{"formula": "RhIn2", "sg": "P4/mmm", "xc": "BEEF-vdW", "lowest optical-branch frequency at the BZ center (negative for an imaginary mode) [1/cm]": 73.96}
{"formula": "Ba₂CN₂F₂", "sg": "P-3m1, trigonal", "xc": "PET-MAD-S 1.6 (machine-learned potential)", "E_f [eV atom⁻¹]": -2.4}
{"formula": "NiAl (nickel monoaluminide)", "sg": "Pmmn, orthorhombic", "xc": "MEAM (force field)", "mean atomic volume [Å³ per atom]": 12, "experiment": "NiAl (Pm-3m): volume = 11.96 Å³/atom (diffraction)"}
{"formula": "AlInNb2O8", "sg": "Cm", "xc": "PET-OMAD-S (machine-learned potential)", "incompressibility [GPa]": 165}
{"formula": "Zn₃Se₂Te", "sg": "I-4m2, tetragonal", "xc": "SCAN", "mean atomic volume [Å³ per atom]": 24}
{"formula": "InY₂P", "sg": "R-3m, rhombohedral", "xc": "DFT (PBEsol)", "average Fermi velocity [10⁵ m/s]": 4.625, "Hill shear modulus [GPa]": 31.62, "Young's modulus (Voigt–Reuss–Hill average) [GPa]": 81.55, "C11 [GPa]": 116.9, "C12 [GPa]": 34.15, "C13 [GPa]": 45.67}
{"formula": "BaMgSiSn2", "sg": "I-4m2", "xc": "MS2", "D(E) averaged from about 0.2 eV below to about 0.2 eV above EF [states/eV per atom]": 0.317}
{"formula": "MnTiF₆ (manganese fluorotitanate)", "sg": "Fm-3m, cubic", "xc": "r2SCAN meta-GGA", "magnetic moment per atom [μB per atom]": 0.6}
{"formula": "CdCaRb₂As₂", "sg": "P-4m2, tetragonal", "xc": "DFT (PBEsol)", "E_f [eV atom⁻¹]": -0.7}
{"formula": "IrBaGe", "sg": "P4/nmm, tetragonal", "case": "biaxial ε∥ = +3%, (001) plane", "xc": "DFT (PBEsol)", "D(E) averaged from about 0.2 eV below to about 0.2 eV above EF [states/eV per atom]": 0.626, "average in-plane stress (σxx + σyy)/2 (tensile > 0) [GPa]": 3.177}
{"formula": "Au4O3", "sg": "I41/amd", "xc": "HSE06 hybrid DFT", "D(E) averaged from about 0.4 eV below to about 0.4 eV above EF [states/eV per atom]": 0.225}
{"formula": "Fe₅Hf", "sg": "F-43m, cubic", "case": "under 5 GPa", "xc": "DFT (PBEsol)", "mean atomic volume [Å³ per atom]": 12}